How well do first-principles methods describe CdP4 (P21/c)?

Volume: calculated: r²SCAN+D3 20.27 Å³/atom; LDA 19.54 Å³/atom; PBE+D3 20.05 Å³/atom; LAK 21.57 Å³/atom; optB86b-vdW 20.57 Å³/atom; r²SCANh 20.61 Å³/atom; PET-OMat-S+D3(BJ) (machine-learned potential) 19.93 Å³/atom; PBEsol 20.07 Å³/atom; r²SCAN 20.69 Å³/atom; HSEsol 20.03 Å³/atom; PBE0 20.62 Å³/atom; SevenNet-l3i5 (machine-learned potential) 21.02 Å³/atom; HSE06 20.66 Å³/atom; r²SCAN-L 20.75 Å³/atom | expt.: 20.67 Å³/atom (diffraction)
Density: calculated: HSE06 3.8 g/cm³; PBEsol 3.91 g/cm³; r²SCAN+rVV10 3.85 g/cm³; PBE 3.72 g/cm³; r²SCAN 3.79 g/cm³ | expt.: 3.9 g/cm³ (monoclinic)
Band gap: calculated: PBEsol 0.16 eV; LDA 0.06 eV; optB88-vdW 0.44 eV; PBE 0.46 eV; HSE06 1.03 eV; revTPSS 0.35 eV; evGW0 1.10 eV; r²SCANh, on the r²SCAN structure 1.07 eV; vdW-DF-cx 0.23 eV; rev-vdW-DF2 0.32 eV; vdW-DF2 0.58 eV; LC-ωPBE, on the r²SCAN structure 5.28 eV; revPBE+D3(BJ) 0.24 eV; PBE0 1.65 eV | expt.: 1.0 eV (monoclinic)